## Cd6S5Se (R3m)
GGA-PBEsol results
formation energy from the elements: -0.6 eV/atom

## U3O8 (Cmmm), +2.25% (010) biaxial strain, out-of-plane dimension fixed
MS1 results
net spin moment: 0.2 Bohr magnetons per atom

## GdCoC2 (Cc)
HSE results
calculated energy band gap: 0.0 eV

## MgLaIrGe2 (F222), F222-ordered
MACE-MPA-0 (machine-learned potential) results
bulk modulus B_0: 90 GPa

## WMo2S6, ultrathin sheet, in-plane ε_xx = ε_yy = +1.5%
HSE results
average electron effective mass: 0.31 m0

## CuNiSn8 (C222)
PET-OMat-S (machine-learned potential) results
formation energy from the elements: -0.1 eV/atom

## Au3TaSe4 (Ima2)
GGA-PBEsol results
formation energy from the elements: -0.1 eV/atom

## hcp Lu, ε_[11-20] = -1.5%, uniaxial
GGA-PBEsol results
mean atomic volume: 27 Å³/atom
measured: unstrained Lu (P63/mmc): volume = 29.50 Å³/atom (diffraction)

## SnBr2 (Pnma), ε_[001] = -3%, uniaxial
GW (G0W0@r2SCAN) results
calculated smallest direct gap: 3.621 eV
measured: unstrained SnBr2 (Pnma): band gap = 3.4 eV (powder, 300 K, diffuse reflectance)

## Ta2Sn3S6Se4 (P3m1), at 0.5 gigapascals
r2SCAN+rVV10 results
lattice parameter along the a axis: 3.601 Å
unit-cell parameter c: 29.98 Å
calculated density: 6.047 g/cm^3
mean nearest-neighbor separation: 2.564 Å
smallest first-neighbour distance of tin: 2.554 Å
longest Sn–X distance (X = first-shell neighbor): 2.652 Å

## HfAuSi2 (P4/nmm)
GGA-PBEsol results
min. optical phonon freq. at Γ (imag. as negative): -44.37 cm-1

## Fe5Ga (P-3m1)
BEEF-vdW results
formation energy from the elements: -0.1 eV/atom

## Nb3Zr2W3 (Immm), +3.6% shear strain between [100] and [001]
BEEF-vdW results
density of states N(E) averaged over approximately E_F ± 0.2 eV: 1.069 states/eV per atom

## LaPtAlO6 (P312)
GGA-PBEsol results
mean atomic volume: 13 Å³/atom

## half-Heusler TiNiPb
SCAN+rVV10 results
formation energy from the elements: -0.4 eV/atom

## Nb3VPt4Si4 (Pm)
GGA-PBEsol results
net spin moment: 0.1 Bohr magnetons per atom